Simulation summary

rSCAN gives C54 TiSi2 in Fddd (+2.4% uniaxial strain along [100], other dimensions held) a computed E_gap of 0.00 eV. As measured, unstrained TiSi2 (face-centred orthorhombic, Fddd) has a band gap of 0 eV (a metal, no gap). DD-PBE0 gives orthorhombic CKN in No. 59 a computed E_gap of 10.06 eV. SCAN0 predicts that tetragonal ordered KIn0.5Ga0.5S2 in No. 82 has a computed E_gap of 4.20 eV. HSE06 gives trigonal Ba3Nb2O9Sr in No. 164 (+1.2% (0001) biaxial strain) a computed E_gap of 4.33 eV. WC predicts that cubic CdTe (under uniaxial strain of +1% in the [111] direction, other dimensions fixed) has a computed E_gap of 0.49 eV. Experimentally, unstrained CdTe (F-43m) has a band gap of 1.44 eV (298 K). HSE06 gives Sr2CdPbTe4 in P2/m a computed E_gap of 1.56 eV. HSE06 predicts that trigonal Cl6Cs2IrNa in No. 164 has a computed E_gap of 3.64 eV. r2SCAN+D3(BJ) gives monoclinic ordered GeBiTe1.5Se1.5 in No. 8 a computed E_gap of 0.54 eV. HSE06 gives Cs3Cd2Cl7 in I4/mmm a computed E_gap of 3.82 eV. In the lab, Cs3Cd2Cl7 (Ruddlesden-Popper n=2, I4/mmm) shows an optical gap of 4.7 eV (nanostructure, diffuse reflectance UV-vis). vdW-DF3-opt1 gives HfIrCu in Cmcm (+1.6% biaxial strain in the (010) plane) a computed E_gap of 0.00 eV. HSE06 gives rhombohedral C2MoV2 in No. 166 a computed E_gap of 0.00 eV. HSE06 gives LiBeSb in F-43m a computed E_gap of 1.30 eV. HSE06 predicts that cubic CaCdNaSb in No. 216 (lattice parameters set to NaCaCdBi values) has a computed E_gap of 0.25 eV. SG4 predicts that Zr6Ag3Al2In in Cmmm has a computed E_gap of 0.00 eV. HSE06 gives tetragonal Au2BiIn2Sb in No. 115 (+3% biaxial (001) strain at constant perpendicular cell length) a computed E_gap of 0.00 eV. r²SCAN predicts that BaSr2AlO in P4/mmm has a computed E_gap of 0.00 eV.